DFT results

NpPtPbO6 (P-31c, trigonal) was studied in r2SCAN meta-GGA, where its average volume per atom equals 15.1 A^3/atom. Within r2SCAN meta-GGA, ZnPdMg6 (I4/mmm, tetragonal) is found to have an average volume per atom of 19.3 A^3/atom. C7H12Cl2O (P-1) was studied in r²SCAN+rVV10, where its average volume per atom equals 9.7 A^3/atom. Experimentally, it has a volume of 10.62 Å³/atom (180 K, diffraction). C24H24FeN6O2Se2 (P-1, triclinic) was studied in r²SCAN+rVV10, where its average volume per atom equals 10.3 A^3/atom. Within r2SCAN meta-GGA, Ta7W (R-3m) is found to have an average volume per atom of 17.7 A^3/atom. Within r2SCAN meta-GGA, HfGe (P6_3/mmc, hexagonal) is found to have an average volume per atom of 19.7 A^3/atom. IrPt2Zn3 (Cmmm) was studied in r2SCAN meta-GGA, where its average volume per atom equals 13.9 A^3/atom. Mg5Ir6Si (Immm) was studied in r2SCAN meta-GGA, where its average volume per atom equals 14.3 A^3/atom. Within r2SCAN meta-GGA, Sn2In (I4/mmm, tetragonal) is found to have an average volume per atom of 27.1 A^3/atom. Within r²SCAN+U+rVV10, Fe(NH3)2C2O4 (C2/c, monoclinic) is found to have an average volume per atom of 10.2 A^3/atom. As measured, Fe(NH3)2C2O4 (C2/c) has a volume of 10.59 Å³/atom (293 K, diffraction). Within r²SCAN+rVV10, PdCoSb6 (C2/m, monoclinic) is found to have an average volume per atom of 24.7 A^3/atom. Al5Mn2Nb (I4/mmm, tetragonal) was studied in r2SCAN meta-GGA, where its average volume per atom equals 14.5 A^3/atom. Within r2SCAN meta-GGA, AlAcH6 (R-3m, rhombohedral) is found to have an average volume per atom of 10.6 A^3/atom. Within r²SCAN+rVV10, ScMnBa2Se5 (Cmc2_1, orthorhombic) is found to have an average volume per atom of 27.8 A^3/atom. Within r2SCAN meta-GGA, FeNiCuGe2 (Pmma) is found to have an average volume per atom of 13.1 A^3/atom. Pb10O4(BO3)3I3 (Cc) was studied in r2SCAN meta-GGA, where its average volume per atom equals 20.6 A^3/atom. In experiments on it, the volume is 19.82 Å³/atom (100 K, diffraction). Within r²SCAN+rVV10, C10H17N7O2 (P-1, triclinic) is found to have an average volume per atom of 8.7 A^3/atom. Within r2SCAN meta-GGA, GaCoSc2Se (P4/nmm, tetragonal) is found to have an average volume per atom of 18.1 A^3/atom. Within r2SCAN meta-GGA, BiSnNb (Fddd, orthorhombic) is found to have an average volume per atom of 23.4 A^3/atom. CrNaRb2Cl6 (Fm-3m, cubic) was studied in r²SCAN+U+rVV10, where its average volume per atom equals 25.4 A^3/atom. Y6Se5 (C2/m, monoclinic) was studied in r²SCAN+rVV10, where its average volume per atom equals 25.0 A^3/atom. Within r2SCAN meta-GGA, In5MnSc (P4/mmm, tetragonal) is found to have an average volume per atom of 22.6 A^3/atom. Be3Mn4Si3O12Se (P-43n) was studied in r²SCAN+U, where its average volume per atom equals 12.7 A^3/atom. Within r2SCAN meta-GGA, Ti2Se3 (P-31c, trigonal) is found to have an average volume per atom of 20.5 A^3/atom. Within r2SCAN meta-GGA, Fe3Zr2Sc (P4/mmm, tetragonal) is found to have an average volume per atom of 16.4 A^3/atom. Within r2SCAN meta-GGA, Rh4YCaGe4 (P4/mmm, tetragonal) is found to have an average volume per atom of 17.6 A^3/atom. Lu2CoS2O14Te2 (P-1, triclinic) was studied in r²SCAN+U, where its average volume per atom equals 14.2 A^3/atom. Within r²SCAN+rVV10, CrCsP2O2Se5 (P1, triclinic) is found to have an average volume per atom of 24.7 A^3/atom. KPaTeO6 (P-31c) was studied in r2SCAN meta-GGA, where its average volume per atom equals 17.3 A^3/atom. Within r2SCAN meta-GGA, Fe8NbTi3 (R3m, rhombohedral) is found to have an average volume per atom of 13.3 A^3/atom. Bi4Pd2Sr3 (C2/m, monoclinic) was studied in r²SCAN+rVV10, where its average volume per atom equals 30.7 A^3/atom. Ga4Ru2La3 (C2/m, monoclinic) was studied in r2SCAN meta-GGA, where its average volume per atom equals 22.2 A^3/atom.